At the hybrid DFT (HSE06) level, beta-NaFeO2-type magnesium tin nitride shows a calculated bandgap of 2.3 eV. Experiment gives MgSnN2 (alloy, Fm-3m) a band gap of 2.3 eV.

According to hybrid DFT (HSE06), the (10-10) face of Co2Pd [P-62m, hexagonal] (7.8 Å film) has a calculated bandgap of 0.0 eV.

At the hybrid DFT (HSE06) level, the (100) surface of FePtCu2 [I-4m2] (5.5 Å film) shows a calculated bandgap of 0.0 eV.

At the hybrid DFT (HSE06) level, InBiTe [Pnma] shows a calculated bandgap of 1.0 eV.

According to DFT-PBEsol, the (100) face of SrNiGe2 [Cmmm, orthorhombic] (10.3 Å film) has a calculated bandgap of 0.0 eV.

At the DFT-PBEsol level, a (010)-oriented slab of RuIrCo3 (about 7 Å thick (on the ordered crystal's own axes), with Ni for the outermost Co) shows a calculated bandgap of 0.0 eV.

At the HSEsol level, Sb5Se8 [F-43m, cubic] shows a calculated bandgap of 0.0 eV.

According to DFT (LDA), Sn3PbSSeTe2 [I4mm, tetragonal] has a calculated bandgap of 0.0 eV.

At the HSE06+D3(BJ) level, In2Ga4Te3Se3 [Cm, monoclinic] shows a calculated bandgap of 1.5 eV.

According to hybrid DFT (HSE06), the (110) face of CaMg5La4 [P4/mmm, tetragonal] (11.1 Å film) has a calculated bandgap of 0.0 eV.

At the DFT-PBEsol level, the (100) face of CaAg2Ga2 [P4/nmm, tetragonal] (8.6 Å film) shows a calculated bandgap of 0.0 eV.

According to hybrid DFT (HSE06), Sc4HfCu5 [P4/mmm, tetragonal] has a calculated bandgap of 0.0 eV.

At the DFT (r2SCAN) level, MgZr3Pt2PdAl2 [Amm2, orthorhombic] shows a calculated bandgap of 0.0 eV.

At the DFT-PBEsol level, Ca5Ir3S9O3 [P-62m, hexagonal] shows a calculated bandgap of 0.0 eV.

According to HISS, the (110) face of Ta2Ru3IrAl2 [P4mm, tetragonal] (8.7 Å film) has a calculated bandgap of 0.0 eV.

According to HSE12, the (10-11) face of Li2CaAg2P2 [R-3m, rhombohedral] (7.3 Å film) has a calculated bandgap of 1.2 eV.

At the DFT (r2SCAN) level, Ge3SiC4 [Cm, monoclinic] shows a calculated bandgap of 0.2 eV.

At the hybrid DFT (HSE06) level, TlCuS [P4/nmm] shows a calculated bandgap of 0.7 eV.

According to DFT-PBEsol, a (110)-oriented slab of Pd8In (about 12 Å thick ({100} on the underlying cubic axes)) has a calculated bandgap of 0.0 eV.

According to hybrid DFT (HSE06), the (11-20) face of Rb2HfF6 (rubidium hexafluorohafnate) [P-3m1, trigonal] (9.1 Å film) has a calculated bandgap of 8.0 eV.

At the DFT-PBEsol level, PrAlGe [I41md, tetragonal] shows a calculated bandgap of 0.0 eV.

At the hybrid DFT (HSE06) level, a (010) film of WIrRh (about 9 Å thick (on the ordered crystal's own axes), with Ru for the outermost Ir) shows a calculated bandgap of 0.0 eV.

At the r2SCAN+SOC level, the (110) face of MgScZnIn [F-43m, cubic] (21.6 Å film) shows a calculated bandgap of 0.0 eV.

According to DFT-PBEsol, Ca2Cu2AsSb [P-6m2, hexagonal] has a calculated bandgap of 0.0 eV.